Calculated properties

According to PBEsol, a neutral Sb-on-Rh antisite (SbRh) in LaIrRhSb₂ in P4/nmm, #129 (periodic cell with 30 atoms) has a near-Fermi-level density of states (DOS, window half-width ≈ 0.4 eV) of 0.490 states/eV per atom.
According to HSE06, ordered Mg₀.₂Cd₀.₈Se₀.₄Te₀.₆ in Cm, #8 has a mean atomic volume of 32.3 Å3/atom.
At the PET-OMat-S (machine-learned potential) level, ZrRuRhGa in F4̄3m, #216 shows a VRH shear modulus G of 89.09 GPa, a Young's modulus (Voigt–Reuss–Hill average) of 230.2 GPa, an elastic modulus C11 of 302.3 GPa, an elastic modulus C12 of 125.4 GPa, an elastic modulus C44 of 89.54 GPa and a ν_VRH of 0.292.
According to PBEsol, substitutional Zn on the Li site (ZnLi) in Na₂Li₂SrP₂ in R3̄m, #166 (on 1 of 14 sublattice sites) has a calculated widest gap in the density of states around EF of 0.950 eV and a calculated E_LUMO − E_HOMO of 0.000 eV.
At the r2SCAN level, Pb substituting for Mo in Hf2MoPd in P4/mmm (1 in 8) shows a near-Fermi-level density of states (DOS, window half-width ≈ 0.4 eV) of 0.653 states/eV per atom.
At the PBEsol+DMFT level, CoNi (112̄0) in P6̄m2, #187 (d_slab = 7.4 Å) shows a largest long-lived d-shell local moment in the paramagnetic state of 1.686 μB and a largest instantaneous d-shell magnetic moment of 1.899 μB.
According to PET-OMat-S (machine-learned potential), EuCuGa3 in I4mm (remark: not the ground state) has a mean atomic volume of 19.3 Å3/atom. As measured, EuCuGa3 (I4mm) has a volume of 19.39 Å³/atom (293 K, diffraction).
According to BLYP, MnFe₄Ni₅ in P4/m, #83 has a magnetization M of 1.71 Bohr magnetons per atom.